Computed values

1. Ni2In3 [P-3m1], (10-10)-oriented surface, 3.8 Å slab: DFT-PBE near-Fermi-level density of states (DOS, window half-width ≈ 0.2 eV) 0.889 states/eV per atom
2. ZrTa4C5 [C2/m], Ti substituting for Ta (site 2 of 2), 1 in 12: DFT-PBEsol substitution energy E_sub -0.73 eV
3. NaScPd2 [P4/mmm], (110)-oriented surface, 6.8 Å slab: DFT-PBE (remark: doubtful) near-Fermi-level density of states (DOS, window half-width ≈ 0.2 eV) 0.569 states/eV per atom
4. O1-NiO2 [P-3m1], sheet, 3 monolayers: PBE+D2 cleaving energy 0.38 J/m2
5. ordered ZrBr2.5Cl1.5 [P1]: PBE+D3(BJ) (remark: doubtful) conduction-band effective mass 3.42 m_e
6. Al2Ti [Fm-3m]: DFT-PBEsol average volume per atom 19.4 Å3/atom [measured: Al2Ti (Cmmm): volume 16.09 Å³/atom (diffraction)]
7. RhGe [Pnma], neutral Ge vacancy, 32-atom cell, Ge-rich: DFT-PBEsol E_form 3.23 eV
8. Bi5Si3 [Pm-3m]: DFT-r2SCAN ρ_calc 8.425 g/cm3, average nearest-neighbor distance 3.030 Å, cell length a 6.060 Å, average distance from Si to its 6 nearest neighbors 3.030 Å, average distance from Bi to its 6 nearest neighbors 3.030 Å
9. Pb5HfTi4O15 [Cm], neutral Ti vacancy (site 2 of 4), 25-atom cell: HSE03 calculated widest DOS gap near the Fermi level E_F 1.984 eV, calculated highest occupied to lowest unoccupied eigenvalue gap 1.984 eV
10. Pt3Ni5Si8 [Cm], neutral Si-on-Ni antisite (site 2 of 4), 32-atom cell, from the pure elements: DFT-PBE E_form 2.47 eV
11. InTe [C2/m], (010)-oriented surface, 4.4 Å slab: DFT-PBEsol ionization energy 5.13 eV
12. cuprite Cu2O, point defect Pb_Cu, 1 out of 16: DFT-PBE calculated widest DOS gap near the Fermi level E_F 0.659 eV, calculated highest occupied to lowest unoccupied eigenvalue gap 0.000 eV [measured: undoped Cu2O (Pn-3m): band gap 2.2 eV (direct)]